HSE06@PBE run on HfSSe (space group P3m1, #156), +1.5% strain applied along the [1-100] axis finished: theoretical lowest direct band-gap energy E_dir = 2.432 eV
PW91 run on ordered In0.5Ga0.5N (space group P3m1, #156), +1.5% strain applied along the [1-100] axis finished: theoretical lowest direct band-gap energy E_dir = 0.312 eV; vs observed: In0.5Ga0.5N (alloy, wurtzite, P63mc): band gap = 1.75 eV (film, 295 K, optical absorption)
HSE06 run on ordered RuGe0.75Si0.25 (space group R3, #146) (remark: doubtful: the step to a band edge, which was taken from another method's bands, may not hold here) finished: theoretical lowest direct band-gap energy E_dir = 0.630 eV
GW (G₀W₀@PBE) run on ordered Al0.25Ga0.75N (space group P-43m, #215) finished: theoretical lowest direct band-gap energy E_dir = 3.446 eV; vs observed: Al0.25Ga0.75N (alloy, P63mc): band gap = 3.95 eV (film, 106 nm, 300 K, spectroscopic ellipsometry)
HSE03 run on ordered Ti0.5Zr0.5O2 (space group P-4m2, #115) finished: theoretical lowest direct band-gap energy E_dir = 3.580 eV; vs observed: Ti0.5Zr0.5O2 (alloy, Pbcn): band gap = 3.65 eV (diffuse reflectance at room temperature)
HSE06@PBE run on Pb2MgMoO6 (space group I4/m), -2% biaxial strain in the (001) plane finished: theoretical lowest direct band-gap energy E_dir = 3.551 eV
WC run on Cd2SSe (space group C2/m), +1.5% biaxial strain in the (100) plane, other dimensions held (remark: doubtful: the gap is so narrow that the bands may be crossed or inverted) finished: theoretical lowest direct band-gap energy E_dir = 0.313 eV
GFN1-xTB (tight binding) run on ordered Si0.625Ge0.375 (space group P-43m, #215), -2.25% strain applied along the [110] axis (remark: doubtful: the gap is so narrow that the bands may be crossed or inverted) finished: theoretical lowest direct band-gap energy E_dir = 0.095 eV
PBE0 run on CuAu-ordered InGaP2 (space group P-4m2) finished: theoretical lowest direct band-gap energy E_dir = 2.688 eV; vs observed: Ga0.5In0.5P (alloy, F-43m): band gap = 1.85 eV (direct)
r²SCANh run on ordered Sc0.5Ga0.5BN2 (space group P-42m, #111), +0.8% strain applied along the [110] axis finished: theoretical lowest direct band-gap energy E_dir = 3.766 eV
LDA run on HfSiO4 (space group C2, #5) finished: theoretical lowest direct band-gap energy E_dir = 4.340 eV
PBE run on BaPbZr2O6 (space group Amm2, #38) finished: theoretical lowest direct band-gap energy E_dir = 3.808 eV
PBE run on 2H-SiC (space group P6_3mc, #186) finished: theoretical lowest direct band-gap energy E_dir = 3.945 eV; vs observed: SiC (3C, F-43m): smallest direct gap = 6.0 eV (298 K)
HSE06@PBE run on ordered GeS0.5Se0.5 (space group Pmn2_1, #31), [100], [001] shear strain component = +1.2% finished: theoretical lowest direct band-gap energy E_dir = 1.722 eV; vs observed: unstrained GeS0.5Se0.5 (alloy, Pnma): smallest direct gap = 1.38 eV (polarised absorption and photoreflectance)
WC run on Ga5AlP6 (space group P3m1, #156) finished: theoretical lowest direct band-gap energy E_dir = 1.405 eV
HSE03 run on ScPS4 (space group I-4, #82) finished: theoretical lowest direct band-gap energy E_dir = 2.534 eV
HSE06@PBE run on ZrS2 (space group P21/c), +2.4% biaxial strain in the (001) plane finished: theoretical lowest direct band-gap energy E_dir = 2.050 eV
HSE06 run on double perovskite Cs2AgInBr6 finished: theoretical lowest direct band-gap energy E_dir = 1.344 eV; vs observed: optical gap = 2.36 eV (powder, diffuse reflectance)
HSE06 run on TlRbH2 (space group P4/mmm, #123), constrained to the CsRbH2 lattice finished: theoretical lowest direct band-gap energy E_dir = 1.623 eV
PBEsol run on ordered Sn0.5Ge0.5O2 (space group F-43m, #216) finished: theoretical lowest direct band-gap energy E_dir = 1.750 eV
WC run on ordered Hg0.25Zn0.75S (space group Pm, #6), +3% (010) biaxial strain finished: theoretical lowest direct band-gap energy E_dir = 0.691 eV
WC run on zinc-blende ZnS (space group F-43m), +3% shear strain between [110] and [001] finished: theoretical lowest direct band-gap energy E_dir = 2.172 eV; vs observed: unstrained ZnS (β, F-43m): band gap = 3.66 eV
PBE run on Si3C5, sheet, -1.6% biaxial strain in its plane finished: theoretical lowest direct band-gap energy E_dir = 0.894 eV
PBE0@PBE run on ordered Ba0.5Ca0.5HfO3 (space group P4/mmm, #123), constrained to the SrCaHf2O6 lattice finished: theoretical lowest direct band-gap energy E_dir = 6.283 eV